Computed values

MnAs [P63/mmc] (started as wurtzite) was studied in r²SCAN (remark: not the ground state), where its magnetic moment per atom equals 2.00 μB/atom. Experimentally, it has a saturation moment per atom of 1.7 μB (NiAs type, 0 K).
Within r²SCAN, ordered In0.5Ga0.5Sb [Cm] (Cm-ordered) is found to have a calculated E_gap of 0.00 eV. When In0.5Ga0.5Sb (alloy, F-43m) is measured, the band gap is 0.43 eV.
Within MACE-MPA-0 (machine-learned potential), VMoN2 [R-3m] is found to have a volume per atom of 9.4 Å³ per atom.
Within SevenNet-0 (machine-learned potential), La2Ni2GaAs [Imm2] ((001) biaxial strain, ε = +1%) is found to have a volume per atom of 21.4 Å³ per atom.
Within GGA-PBEsol, a sheet of WReS2Se2 (remark: doubtful) is found to have a work function of 4.54 eV.
HfZrC2 [P4/mmm] was studied in GGA-PBE, where its theoretical density equals 9.517 g/cm³, its average nearest-neighbor distance ⟨dNN⟩ equals 2.340 Å, its cell parameter a equals 3.310 Å, its c equals 4.679 Å and its average Zr-site bond length (6 nearest neighbors) equals 2.340 Å.
wurtzite GaP [P63mc] (uniaxial [11-20] strain of +1.6%) was studied in DFT-LDA, where its volume per atom equals 19.9 Å³ per atom. Measurements on unstrained GaP (F-43m) find a volume of 20.24 Å³/atom (diffraction).
AuPdSn2 [P-3m1] was studied in PET-MAD-S 1.6 (machine-learned potential), where its volume per atom equals 21.4 Å³ per atom.
Within r²SCAN, LaScO3 [C2/m] ((100) biaxial strain, ε∥ = -1.5%, ε⊥ = 0) is found to have a me* of 1.02 mₑ.
stannite Cu2CdGeSe4 [I-42m] ((110) biaxial strain, ε = -1.5%) was studied in r²SCAN, where its E_strain equals 3.863 meV per atom and its mean biaxial stress (tension positive) equals -1.697 GPa.
Within GGA-PBEsol, ZnAl2SiN4 [Pm] is found to have a harmonic average of the effective mass of holes over crystal directions of 0.938 mₑ.
A 2D form of ordered In0.5Ga0.5Se was studied in HSEsol, where its calculated E_gap equals 2.26 eV.
Within r²SCAN, La2Hf2O5Se2 [I4/mmm] (at 4 GPa) is found to have a harmonic average of the effective mass of holes over crystal directions of 0.552 mₑ.
Within GGA-PBEsol, Zn6S2Se3Te [Cm] (-1.2% uniaxial strain along [010]) is found to have a longest S–neighbour distance in the first coordination sphere of 2.353 Å and an average strain perpendicular to the loading direction of 0.354 %.
Within HSE, double perovskite Ba2YNbO6 is found to have a calculated E_gap of 4.46 eV. Experiment gives Ba2YNbO6 (Fm-3m) a band gap of 3.8 eV (powder, diffuse reflectance).
Within r²SCAN, a sheet of MoSeTe (+1% biaxial strain in its plane) (remark: doubtful) is found to have an EA of 4.35 eV.
Within LAK, Sr2ScNbO6 [P4/mmm] is found to have a volume per atom of 13.8 Å³ per atom.
AlTaO4 [R-3m] was studied in GGA-PBE, where its E_form equals -2.48 eV/atom.
A 2D form of BiSbSTe2 was studied in GGA-PBEsol (remark: doubtful), where its EA equals 4.40 eV.
Within SevenNet-l3i5+D3(BJ) (machine-learned potential), Li3AgF4 [R-3m] is found to have a volume per atom of 9.6 Å³ per atom.
RuPdGe2 [Pmn21] (-1.5% biaxial strain in the (100) plane) was studied in r²SCAN, where its longest Pd–neighbour distance in the first coordination sphere equals 2.569 Å and its lattice strain perpendicular to the (100) planes equals 1.771 %.
Co3Cu3Sn2 [R-3m] was studied in DFT-LDA, where its magnetic moment per atom equals 0.34 μB/atom.
ZrNiSi2 [Pmn21] was studied in GGA-PBEsol, where its cell parameter a equals 3.849 Å, its lattice parameter b equals 5.644 Å, its c equals 5.177 Å, its theoretical density equals 6.086 g/cm³, its average nearest-neighbor distance ⟨dNN⟩ equals 2.443 Å and its d_min(Zr–first shell) equals 2.691 Å.
Cr3WMo2N6 [Cm] was studied in SevenNet-l3i5 (machine-learned potential), where its volume per atom equals 9.3 Å³ per atom.
Within DFT-LDA, ordered Ga0.2Al0.8Sb [Cm] ((100) biaxial strain, ε = +2.4%) is found to have a me* of 0.04 mₑ.
zinc-blende CdS [F-43m] (uniaxial [111] strain of -1%) was studied in AM05 (remark: without LO-TO splitting), where its maximum zone-center phonon frequency (no LO-TO splitting) equals 237 1/cm. In experiments on CdS (F-43m), the highest zone-centre phonon is 246 cm⁻¹ (film, 4.1 nm, 100 K, in situ resonant Raman).
Within LDA+SOC, cubic perovskite BaRuO3 [Pm-3m] is found to have a largest local spin magnetic moment μ_spin of 0.692 Bohr magnetons.
Within r²SCAN, ordered Hf0.5Ti0.5Te2 [P-3m1] is found to have a mean density of states in a window of roughly ±0.2 eV centred on EF of 0.323 states/eV per atom.
GeHf2N4 [P21/m] was studied in MACE-MPA-0 (machine-learned potential), where its K0 equals 95 GPa.
GeBiSbS4 [R3m] (at the lattice parameters of GeBiSbSe4) was studied in r2SCAN+rVV10 (remark: doubtful), where its mean density of states in a window of roughly ±0.2 eV centred on EF equals 0.071 states/eV per atom.
Mo3TaS8 [P-6m2] was studied in PBE+D3(BJ), where its E_form equals -1.03 eV/atom.
Within HSEsol, CsCu2Br3 [Cmcm] is found to have a calculated Eg (direct) of 3.353 eV. In experiments on CsCu2Br3 (Cmcm), the optical gap is 3.89 eV (powder, photoluminescence excitation peak at room temperature).